Computed values

| Crystal | Space group | Case | Theory | Remark | Computed VBM–CBM gap [eV] | lab value |
|---|---|---|---|---|---|---|
| BiNbC₂ | #160 | in the unit cell of BiVC₂ | PBE+D3(BJ) | doubtful: the gap is so narrow that the bands may be crossed or inverted | 0.08 | - |
| ordered Ga₀.₅Al₀.₅N | #166 | external pressure of 6 GPa | DFT (PBEsol) | - | 2.48 | - |
| Ga3AlAs4 | Pm | - | HSE06@PBE | - | 1.44 | Ga0.75Al0.25As (alloy, F-43m): band gap 1.81 eV (film, 300 K, direct, reflectivity) |
| ordered Ga₀.₇₅Al₀.₂₅Te₀.₁₂₅Se₀.₈₇₅ | #156 | under biaxial strain of -0.5% in the (101̄0) plane | DFT-LDA | - | 0.45 | - |
| Mg2ZnO3 | Immm | +4.5% biaxial strain in the (001) plane, other dimensions held | DFT (PBE) | - | 2.40 | - |
| ScYO₃ | #155 | - | DFT (PBEsol) | - | 4.36 | ScYO3 (phase not stated): band gap 5.8 eV (film, co-sputtered on Ge) |
| TaPt₃ | #59 | under biaxial strain of -2% in the (001) plane | DFT (PBEsol) | - | 0.00 | - |
| BiIn₂SbTe₆ | #160 | under biaxial strain of -1% in the (001) plane | PBE+D4 | - | 0.00 | - |
| wurtzite InP | - | +0.8% [11̄00] uniaxial strain | HSE06@PBE | - | 1.38 | InP (P63mc): band gap 1.42 eV (nanostructure, 300 K, photoluminescence) |
| KCaWNbO6 | F-43m | at 2.5 GPa | DFT (r2SCAN) | - | 0.00 | - |
| Cu2O | Pn-3m | - | HSE06+D3(BJ) | - | 2.12 | band gap 2.17 eV (cuprite) |
| SrSnBr₂I₂ | #160 | - | DFT-LDA | - | 1.88 | - |
| YSc2InN4 | P4mm | - | hybrid DFT (HSE06) | - | 1.42 | - |
| ordered Ga₀.₂₅Al₀.₇₅N | #215 | under biaxial strain of -1% in the (001) plane | DFT (PBE) | - | 3.36 | Ga0.25Al0.75N (alloy, wurtzite, P63mc): band gap 5.25 eV (film, 300 K, deep-UV photoluminescence) |
| Ge₂Al₂Te₅ | #164 | - | LDA (VWN) | - | 0.00 | - |
| HfOs₂ | #194 | +1.5% uniaxial deformation along [112̄0], cell otherwise fixed | DFT (PBE) | - | 0.00 | unstrained HfOs2 (C14, P63/mmc): band gap 0 eV (a metal, no gap) |
| ordered Zr₀.₅Ti₀.₅N | #156 | - | DFT (PBEsol) | - | 0.00 | - |
| MoSeTe | #6 | +1% [001] uniaxial strain | HSE06@PBE | - | 1.20 | - |
| ZrCo₂ | #227 | +1.5% (001) biaxial strain, out-of-plane dimension fixed | DFT-LDA | - | 0.00 | - |
| BaSrIn4As4 | P-3m1 | - | DFT (PBE) | - | 0.00 | - |
| chalcopyrite ZnSiAs₂ | - | under biaxial strain of -3% in the (001) plane | PBE0@PBE | - | 2.28 | unstrained ZnSiAs2 (I-42d): band gap 1.74 eV (experimental pseudodirect gap quoted from Landolt-Börnstein) |
| W2Mo2SeS7 | Cm | +2% biaxial strain in the (100) plane | DFT (PBE) | - | 0.46 | - |
| In4Se3S | P3m1 | - | optB88-vdW | - | 0.20 | - |
| Bi₂Te₃ | - | sheet, ε_biax = -1% in plane | PBE0@PBE | - | 2.22 | - |